| Crystal | Space group | System | Functional | Remark | Result | measured |
|---|---|---|---|---|---|---|
| Mg$_2$ZnZr$_2$ | - | slab cut parallel to the (001) plane, around 10 Å in thickness, indices relative to the ordered structure's axes, outermost Mg exchanged for Hg | HISS+SOC | - | density of electronic states g(E) within roughly 0.2 eV on either side of the Fermi level 0.526 states/eV per atom | - |
| RuCuAl2 | Fm-3m | - | GGA-PBEsol | - | density of electronic states g(E) within roughly 0.4 eV on either side of the Fermi level 0.419 states/eV per atom | - |
| AlF$_6$NaTl$_2$ | Fm$\bar{3}$m, #225 | neutral missing Al atom, 40-atom supercell | HSE06 hybrid DFT | doubtful: the result may have an error that comes from the set-up or the analysis | largest on-site spin moment 0.245 Bohr magnetons | - |
| GeO$_8$Zr$_3$ | I$\bar{4}$2m, #121 | Cr at the Ge position, on 1 of 4 sublattice sites | r2SCAN+rVV10 | - | substitution energy -0.20 eV | - |
| Ag$_2$Au$_6$InSb | C2, #5 | - | HSE06 hybrid DFT | - | heat of formation -0.06 eV per atom | - |
| PdPt$_6$Ru | P4/mmm, #123 | neutral missing Pd atom, 32-atom supercell | GGA-PBEsol | - | density of electronic states g(E) within roughly 0.4 eV on either side of the Fermi level 1.425 states/eV per atom | - |
| Ga$_2$Mn$_3$Zn$_2$ | C2/m, #12 | (100) surface plane, 13.4 Å slab | r2SCAN meta-GGA | doubtful: it includes the strain energy of another functional's geometry | surface formation energy 1.35 J/m2 | - |
| BiSc$_5$Te$_4$ | C2/m, #12 | - | HSE06 hybrid DFT | - | density of electronic states g(E) within roughly 0.4 eV on either side of the Fermi level 0.548 states/eV per atom | - |
| AuNiPt$_3$Sc | R3m, #160 | - | r2SCAN meta-GGA | - | bulk modulus K 198 GPa | - |
| Mg$_3$Pt$_2$Rh | P$\bar{3}$m1, #164 | (10$\bar{1}$0) surface plane, 3.8 Å slab | DFT-LDA | - | calculated band gap 0.00 eV | - |
| AuNb$_5$ | P$\bar{1}$, #2 | - | GGA-PBEsol | - | bulk modulus K 191 GPa | - |
| Hf$_5$In | P$\bar{6}$2m, #189 | (10$\bar{1}$0) surface plane, 9.4 Å slab | GGA-PBEsol | - | density of electronic states g(E) within roughly 0.2 eV on either side of the Fermi level 1.258 states/eV per atom | - |
| double perovskite La$_2$O$_6$TiZn | - | (010) surface plane, 11.2 Å slab | PBEsol+U | - | calculated band gap 3.28 eV | bulk La2O6TiZn (P21/c): band gap 3.9 eV (powder, diffuse reflectance) |
| Mo$_2$TaTi$_2$ | R$\bar{3}$m, #166 | (0001) surface plane, 4.6 Å slab | r2SCAN meta-GGA | - | vacuum work function 3.66 eV | - |
| PtTeY$_2$ | - | slab cut parallel to the (11$\bar{2}$0) plane, roughly 10 angstroms thick, using the ordered phase's crystallographic axes | r2SCAN meta-GGA | - | density of electronic states g(E) within roughly 0.2 eV on either side of the Fermi level 0.534 states/eV per atom | - |
| BaV2F6 | P-31m | neutral V vacancy, 27-atom cell | r2SCAN meta-GGA | not the ground state | average outward movement of the atoms coordinating the defect site 0.408 angstrom; largest atomic shift in the host crystal 0.474 angstrom | - |
| Ba$_2$CuGe$_2$O$_7$ | P$\bar{4}$2$_1$m, #113 | - | MACE-MPA-0 (machine-learned potential) | - | mean atomic volume 17.0 A^3/atom | - |
| Ge$_2$O$_8$SnTi | Immm, #71 | - | HSE06 hybrid DFT | - | calculated band gap 3.65 eV | - |
| Co$_2$NiRu | P4/mmm, #123 | neutral O interstitial, 32-atom supercell | GGA-PBEsol | - | density of electronic states g(E) within roughly 0.4 eV on either side of the Fermi level 1.379 states/eV per atom; spin polarization around the Fermi energy -6.02 %; total magnetic moment per cell 31.23 Bohr magnetons; largest on-site spin moment 1.390 Bohr magnetons | - |
| Au$_2$Ca$_3$Sb$_4$Zn$_2$ | P$\bar{3}$m1, #164 | Mg at the Ca position (12-fold site), on 1 of 9 sublattice sites | r2SCAN meta-GGA | - | density of electronic states g(E) within roughly 0.4 eV on either side of the Fermi level 0.129 states/eV per atom | - |
| MoIr3 | P63/mmc | (0001) surface, 6.6 Å film | GGA-PBEsol | - | density of electronic states g(E) within roughly 0.2 eV on either side of the Fermi level 0.641 states/eV per atom | - |
| AgO$_2$Pt | P2/m, #10 | Hg at the Ag position (site 2 of 2), on 1 of 6 sublattice sites | HSE06 hybrid DFT | - | substitution energy 1.02 eV | - |
| InSbGeTe4 | R3m | neutral Sb vacancy, 28-atom cell | r2SCAN+rVV10 | doubtful | total magnetic moment per cell 0.001 Bohr magnetons; largest on-site spin moment 0.000 Bohr magnetons | - |
| AgCuF6 | P312 | - | r2SCAN meta-GGA | - | largest on-site spin moment 1.058 Bohr magnetons | - |